Calculations on orthorhombic ZnCdSeS (Pmm2) (biaxially strained by -1% in the (001) plane) with LDA+U yield a computed minimum vertical band gap of 0.933 eV. When Cd0.5Zn0.5S0.5Se0.5 (wurtzite, P63mc) is measured, the band gap is 2.45 eV (film, 300 K, optical transmission).
Calculations on tetragonal GaB2P3 (I-4m2) with GGA-PBEsol yield a computed minimum vertical band gap of 0.432 eV.
With HSE06@PBE, we obtain for monoclinic Sn2ZnMgO6 (Pm) (ε = +1.5% along [010], all other strain components zero) a computed minimum vertical band gap of 2.057 eV.
Calculations on rhombohedral GaInS3 (R-3) with HSE06@PBE yield a computed minimum vertical band gap of 1.280 eV. As measured, GaInS3 (P61) has a band gap of 2.73 eV (imaging spectroscopic ellipsometry).
Calculations on rhombohedral scandium aluminate (R32) with HSE yield a computed minimum vertical band gap of 6.465 eV.
Calculations on trigonal Zn3PbMg2Te6 (P3m1) with GGA-PBEsol yield a computed minimum vertical band gap of 1.196 eV.
Calculations on monoclinic SnHfS4 (Pc) with HSE yield a computed minimum vertical band gap of 1.070 eV.
With GGA-PBE, we obtain for RbLuSe2 (R-3m) (+2.25% shear strain between [11-20] and [1-100]) a computed minimum vertical band gap of 2.533 eV.
With r²SCAN, we obtain for monoclinic Ga2Cu3ScO6 (C2/m) (constrained to the ScCu3In2O6 lattice) a computed minimum vertical band gap of 1.187 eV.
Calculations on tetragonal Zr4HfO10 (I4/mmm) (biaxially strained by -1.5% in the (001) plane) with GGA-PBE yield a computed minimum vertical band gap of 3.655 eV.
With GW (G₀W₀@LDA), we obtain for trigonal ScInN2 (P3m1) a computed minimum vertical band gap of 2.308 eV.
With optB88-vdW, we obtain for rhombohedral Al2AsSb (R3m) a computed minimum vertical band gap of 0.449 eV.